Crystal; Symmetry; System; experiment; Theory; Theoretical smallest direct gap [eV]
WMoSe4; P-6m2; -1.5% biaxial strain in the (0001) plane; unstrained WMoSe4 (alloy, P63/mmc): smallest direct gap = 1.6 eV (80 K, reflectance); LDA; 1.500
rhombohedral BiIn3O6; R3, no. 146; -; -; PBE; 2.309
hexagonal Na2S; P6_3/mmc, no. 194; under an applied pressure of 2 GPa; -; LDA; 1.829
tetragonal SrPbTi2O6; I-42m, no. 121; (110) plane strained biaxially by +2.25%; -; PBE; 1.837
cubic CdV2O6; Fm-3m, no. 225; under an applied pressure of 5 GPa; -; HSEsol; 0.919
tetragonal BaTiO3; -; -; smallest direct gap = 3.05 eV (298 K, optical absorption); GW (G0W0 from LDA); 3.808
orthorhombic RbAlO2; Pna2_1, no. 33; (001) plane strained biaxially by -1%; -; PBE; 3.769
tetragonal SrCaF4; P4/mmm, no. 123; -; -; PBE+D3(BJ); 7.063
CdHfO3; C2/m; -; -; PBEsol; 2.859
VOF3; Pnc2; +0.75% biaxial strain in the (100) plane; -; PBE; 2.208
Al2AsP; P-4m2; +3% uniaxial strain along [001], other dimensions held; -; PBE0@PBE; 2.849
wurtzite BP; P6_3mc, no. 186; (0001) plane strained biaxially by +1%; BP (F-43m): smallest direct gap = 4.25 eV (film, photo- and electroreflectance); GW (G0W0 from PBE); 3.545